Calculated properties

Q: What does HSE06+D3 give for Ag$_3$RbTe$_2$ in C2/m, no. 12?
A: The atomic volume is 26.6 Å³/atom.
Measurements on it find a volume of 28.47 Å³/atom (diffraction).

Q: What does DFT-r2SCAN give for monoclinic Er3CuGe3 in No. 12?
A: The atomic volume is 20.1 Å³/atom.

Q: What does revTPSS give for Zn$_5$Fe$_2$ in P4/mbm, no. 127?
A: The atomic volume is 13.1 Å³/atom.

Task: estimate the DFT-r2SCAN result for anhydrite (CaSO4) in Cmcm.
Answer: atomic volume 12.7 Å³/atom
When it is measured, the volume is 12.72 Å³/atom (diffraction).

Q: What does r²SCAN+rVV10 give for monoclinic TaBiBa$_2$O$_6$?
A: The atomic volume is 15.6 Å³/atom.

Task: estimate the HSEsol result for Ag16BiGa7Al8Se32 in I-4.
Answer: atomic volume 24.5 Å³/atom

Task: estimate the DFT-r2SCAN result for Sc2Cu2In in P4/mbm.
Answer: atomic volume 17.9 Å³/atom

Q: What does DFT-r2SCAN give for TaMnO$_4$ in P$\bar{1}$, no. 2?
A: The atomic volume is 11.0 Å³/atom.